Pt₂Ge (P6₃/mmc, #194) by LDA -> N(E) within ~0.2 eV of EF 0.541 states/eV per atom
SnSi3O8 (C2/m), at 6 GPa by PBEsol -> longest Sn bond length in the first coordination shell 2.019 Å, volume change -2.170 %
Mn₂OS (P2₁/m, #11) by mBJ -> maximum local spin moment 4.276 μB
WMoSeTe₃ (P3m1, #156) by rev-vdW-DF2 -> lattice constant a 3.474 Å, unit-cell parameter c 13.84 Å, theoretical density 8.511 g/cm3, mean nearest-neighbor separation 2.674 Å, shortest Mo–X distance (X in the first shell) 2.719 Å, longest Mo bond length in the first coordination shell 2.722 Å
In₄GaSb₅ (I4̄m2, #119) by PBE -> Hill-averaged shear modulus GH 20.41 GPa, Hill Young's modulus EH 51.92 GPa, second-order elastic constant C11 68.33 GPa, second-order elastic constant C12 16.65 GPa, second-order elastic constant C13 28.56 GPa, second-order elastic constant C33 56.64 GPa
TiTaRu₂ (Fm3̄m, #225) by PBE -> mean atomic volume 15.3 Å3/atom
HfVSe2Te2, sheet by HSE03 -> maximum local spin moment 1.849 μB
Mg₃CuZn₂O₆ (Cm, #8) by PBEsol -> mean atomic volume 11.8 Å3/atom
Ruddlesden-Popper Sr₂TiO₄ (I4/mmm, #139), (100) plane strained biaxially by -0.75% by r2SCAN (remark: without LO-TO splitting) -> ω_max(Γ) 578 cm-1; vs experimental value: unstrained Sr2TiO4 (I4/mmm): highest zone-centre phonon = 578 cm⁻¹ (powder, Raman)
GaAlPSb (Pmm2, #25), (010) plane strained biaxially by -2% by PBEsol -> energy difference ΔE with respect to the unstrained lattice 8.364 meV atom⁻¹, average of the two in-plane principal stresses (tension taken as positive) -2.793 GPa
Nb₃W₃Zn₄ (Amm2, #38), (010) plane strained biaxially by -2.4% by PBE -> N(E) within ~0.2 eV of EF 0.409 states/eV per atom, energy difference ΔE with respect to the unstrained lattice 21.91 meV atom⁻¹, average of the two in-plane principal stresses (tension taken as positive) -9.283 GPa
ZnAl₂O₄ (Fd3̄m, #227), with the lattice vectors of ZnGa₂O₄ by PBEsol -> calculated direct band gap 3.291 eV
InAlAsSb (Pmm2, #25) by PBE+D4 -> mean atomic volume 28.5 Å3/atom
MnCd (Pm-3m) by PW91 -> calculated bandgap energy 0.00 eV
AgCuAl₂ (P2/m, #10), (001) plane strained biaxially by +2.4% by PBE -> lattice constant a 4.742 Å, b-axis lattice constant 2.969 Å, unit-cell parameter c 4.848 Å, theoretical density 5.952 g/cm3, mean nearest-neighbor separation 2.651 Å, shortest Cu–X distance (X in the first shell) 2.651 Å
GaP (R3̄m, #166), external pressure of 8 GPa by LDA (remark: without LO-TO splitting) -> ω_max(Γ) 507 cm-1; vs experimental value: GaP (zincblende, F-43m) at ambient pressure: highest zone-centre phonon = 365 cm⁻¹ (quoted experimental phonon frequency)
Sc₄CN₃ (Pm3̄m, #221) by PBEsol -> mean atomic volume 11.4 Å3/atom
LaYAl₂O₆ (I4̄2m, #121) by PET-MAD-S 1.6 (machine-learned potential) -> mean atomic volume 10.5 Å3/atom
MgZnO₂ (P6̄m2, #187) by rigid-ion Morse (force field) -> softest optical mode frequency at q = 0 (negative if unstable) 221.3 cm-1
Ta₄AlTe₄Se₄ (F4̄3m, #216) by PBEsol -> formation enthalpy -0.60 eV per atom
K2TeOF4 (Cmcm), at 5 GPa by r2SCAN -> longest F bond length in the first coordination shell 2.053 Å, volume change -12.81 %
CsNaCl2 (Cmcm) by PBEsol -> softest optical mode frequency at q = 0 (negative if unstable) 33.69 cm-1, direction-averaged optical dielectric constant 2.648, directionally averaged long-wavelength refractive index 1.627
Cs2AuPCl6 (P4/mmm) by PET-OMAD-S (machine-learned potential) -> softest optical mode frequency at q = 0 (negative if unstable) -145.6 cm-1
Sr₂N (R3̄m, #166), uniaxial strain ∥ [0001]: +2.4% by PW91 -> N(E) within ~0.2 eV of EF 0.315 states/eV per atom, average electron speed at the Fermi level 4.772 10⁵ m/s, energy difference ΔE with respect to the unstrained lattice 1.929 meV atom⁻¹, uniaxial normal stress (compression negative) 0.926 GPa